Computed values

crystal & symmetry & case & theory & remark & result & measured \\
\hline
Hf3TiSe8 & P1 & - & SevenNet-0+D3(BJ) (machine-learned potential) & - & G_VRH 26.02 GPa; Hill Young's modulus EH 68.34 GPa; frequency of the highest optical mode at Γ in the computed cell 224.6 cm^-1; formation energy referenced to the P21/c phases of HfSe₂ and TiSe₂ 5.510 meV per atom; ν_VRH 0.313; isotropic aggregate VP 3.505 km/s & - \\
ZrMnCu₂Se₄ & Fmm2 & - & DFT-PBEsol & - & frequency of the highest optical mode at Γ in the computed cell 266.5 cm^-1; largest on-site spin moment 4.060 μ_B & - \\
Rh₇V & Fm-3m & - & vdW-DF-cx & - & E_form -0.19 eV per atom & - \\
ordered Be₂Zr₀.₅Ti₀.₅ & Immm & (001)-plane biaxial strain: -0.5% & DFT-HSE06 & - & lowest Γ-point phonon frequency excluding acoustic modes (imaginary reported as negative) 105.8 cm^-1 & - \\
GaAlS₂Te & Cc & - & DFT-PBEsol & - & electron effective mass 0.36 m0 & - \\
NbYN₂ & P6₃/mmc & (0001)-plane biaxial strain: +1.5% & optB86b-vdW & - & energy relative to the unstrained structure 8.227 meV per atom; average in-plane stress (tensile positive) 7.298 GPa & - \\
L10 CuAu & - & uniaxially strained by -1% along [100] & EAM (force field) & - & energy relative to the unstrained structure 0.643 meV per atom; uniaxial normal stress (compression negative) -1.474 GPa & - \\
NaH₂I & Pmmn & - & DFT-r2SCAN & without LO-TO splitting & highest-frequency Γ mode without LO–TO splitting 4429 cm^-1 & - \\
SnCrO₄ & P2₁3 & constrained to the WSnO₄ lattice & DFT-PBEsol & - & lowest Γ-point phonon frequency excluding acoustic modes (imaginary reported as negative) 37.14 cm^-1 & - \\
rock-salt GaN & Fm-3m & - & DFT-HSE06 & - & calculated bandgap energy 1.88 eV & GaN (wurtzite, P63mc): band gap = 3.4 eV (optical) \\
AlZr₂ & I4/mcm & constrained to the Zr₂Si lattice & DFT-HSE06 & - & calculated bandgap energy 0.00 eV & unstrained AlZr2 (phase not stated): band gap = 0 eV (metallic, no gap) \\
HfCo₂Sc & Fm-3m & - & HSE03 & - & net magnetic moment μ 0.29 Bohr magnetons per atom & - \\
Mg₂CaSb₂O₈ & P-3 & - & optPBE-vdW & - & calculated bandgap energy 2.09 eV & - \\
Al₂CaSrSi₂O₈F₂ & C2 & (010) biaxial strain, ε∥ = -2.25%, ε⊥ = 0 & DFT-r2SCAN & - & energy relative to the unstrained structure 11.72 meV per atom; average in-plane stress (tensile positive) -7.925 GPa & - \\
C49 HfSi₂ & Cmcm & (010)-plane biaxial strain: +1.5% & SOGGA & - & atomic volume 16.0 Å3/atom & unstrained HfSi2 (Cmcm): volume = 16.23 Å³/atom (diffraction) \\
TiHfMg₂O₆ & R3 & uniaxially strained by +0.75% along [0001] & DFT-r2SCAN & - & lattice constant a 5.156 Å; c lattice constant 14.06 Å; D_calc 5.706 g/cc; average nearest-neighbour interatomic distance 1.964 Å; minimum distance from Hf to its nearest neighbors 1.997 Å; longest Hf–neighbour distance in the first coordination sphere 2.198 Å & - \\